Simulation summary

InAl3As4 (R3m, no. 160) by r²SCAN+rVV10 -> atomic volume 24 Å³ per atom
RaBeSiS4 (I-4) by r²SCAN -> atomic volume 23 Å³ per atom
TiTaNiAl5 (Pmm2, no. 25) by r²SCAN -> atomic volume 15 Å³ per atom
LiAg3Si2P4 (C2) by r²SCAN -> atomic volume 18 Å³ per atom
Mo3C2 (C2/m, no. 12) by r²SCAN -> atomic volume 12 Å³ per atom
Ti2AsS (P-6m2, no. 187) by r²SCAN -> atomic volume 16 Å³ per atom
PtAu4 (R-3m, no. 166) by r²SCAN -> atomic volume 17 Å³ per atom
Mg3W2Mo3N10 (R3m, no. 160) by r²SCAN -> atomic volume 10 Å³ per atom
Ba2FeO4 (I4/mmm, no. 139) by r²SCAN -> atomic volume 15 Å³ per atom
FeSb2O(O3)F11 (P1, no. 1) by r²SCAN+U+rVV10 -> atomic volume 14 Å³ per atom
Ag2ZnTiSe4 (I-42m, no. 121) by r²SCAN -> atomic volume 25 Å³ per atom
NiIrSi (F-43m, no. 216) by r²SCAN -> atomic volume 13 Å³ per atom
BaPdS (P2_13, no. 198) by GGA-PBEsol -> atomic volume 23 Å³ per atom
Ta3W2B5 (C2/c, no. 15) by r²SCAN -> atomic volume 11 Å³ per atom
Sc17CO6N10 (C2/m) by r²SCAN -> atomic volume 11 Å³ per atom
CaMnB4 (Cmmm, no. 65) by r²SCAN -> atomic volume 10 Å³ per atom
GeSb3O6 (P2_1, no. 4) by r²SCAN -> atomic volume 16 Å³ per atom
Cs5RbIn2Bi2As2 (C2/m, no. 12) by r²SCAN+rVV10 -> atomic volume 47 Å³ per atom
tetragonal cerium dicarbide (I4/mmm, no. 139), nonmagnetic calculation by r²SCAN -> atomic volume 15 Å³ per atom [experiment: CeC2 (I4/mmm): volume = 16.21 Å³/atom (diffraction)]
Ti2Nb3Co4CuGe5 (Pnma, no. 62) by r²SCAN -> atomic volume 14 Å³ per atom
Al2BiSb (I-42d) by r²SCAN+rVV10 -> atomic volume 30 Å³ per atom
BaAcScZrO6 (P1, no. 1) by r²SCAN -> atomic volume 14 Å³ per atom
ZnIn2O2F4 (P4_2/mnm, no. 136) by r²SCAN+rVV10 -> atomic volume 13 Å³ per atom
CuBe (Pm-3m, no. 221) by r²SCAN+rVV10 -> atomic volume 9 Å³ per atom [experiment: volume = 9.82 Å³/atom (diffraction)]